Within HSE06@PBE, vacancy-ordered double perovskite Cl6Cs2Te (under biaxial strain of +2% in the (001) plane, other dimensions fixed) is found to have a computed band-gap energy of 3.51 eV. Experiment gives unstrained Cl6Cs2Te (Fm-3m) an optical gap of 2.51 eV (powder, optical absorption edge).
L10 FePt (under biaxial strain of -4.5% in the (110) plane, other dimensions fixed) was studied in MEAM (force field) (remark: not the ground state), where its strain energy equals 91.58 meV atom⁻¹ and its mean biaxial stress (tension positive) equals -27.47 GPa.
CN3Ti4 (space group Cmmm, #65) (uniaxial [001] strain of +1.6%) was studied in DFT-PBE, where its D(E) averaged from about 0.2 eV below to about 0.2 eV above E_F equals 0.385 states/eV per atom, its strain energy equals 3.387 meV atom⁻¹ and its σ (uniaxial, tension positive) equals 7.070 GPa.
γ-CuBr (space group F-43m) (started as I-4m2) was studied in PBE+D3(BJ), where its heat of formation equals -0.32 eV per atom. In experiments on it, the formation enthalpy is -104.6 kJ/mol (sphalerite).
Cd2BeSSe2 (space group I-4m2) was studied in DFT (LDA), where its computed direct band gap equals 0.946 eV.
Within DFT-PBEsol, AlGa4InP6 (space group R3, #146) (remark: without LO-TO splitting) is found to have a top zone-centre optical mode of 436 cm-1.
Ir2PtRuSi8 (space group Pmm2, #25) was studied in DFT-PBEsol, where its D(E) averaged from about 0.4 eV below to about 0.4 eV above E_F equals 0.380 states/eV per atom.
Within DFT-PBE, GeIn2O7Si (space group Cm, #8) (uniaxial [100] strain of -3%) is found to have a computed band-gap energy of 2.62 eV.
ordered PbZr0.5Ti0.5O3 (space group P4mm, #99) (biaxial ε_∥ = -1.2%, (001) plane) was studied in DFT (LDA), where its electron effective mass m* equals 0.81 m0.
Within DFT-PBEsol, As2AuTl (space group P4/mmm, #123) is found to have a heat of formation of 0.18 eV per atom.
ordered In0.75Ga0.25 (space group Cmmm, #65) (under 1 GPa) was studied in DFT-PBEsol, where its unit cell dimension a equals 4.520 angstrom, its cell parameter along the b axis equals 4.884 angstrom, its lattice constant c equals 8.408 angstrom, its density ρ equals 7.411 g/cm3, its mean NN distance equals 3.028 angstrom and its minimum distance from In to its nearest neighbors equals 2.966 angstrom.
Within DFT-r2SCAN, As2Cd (space group I4122, #98) is found to have a mean atomic volume of 25.3 Å³ per atom.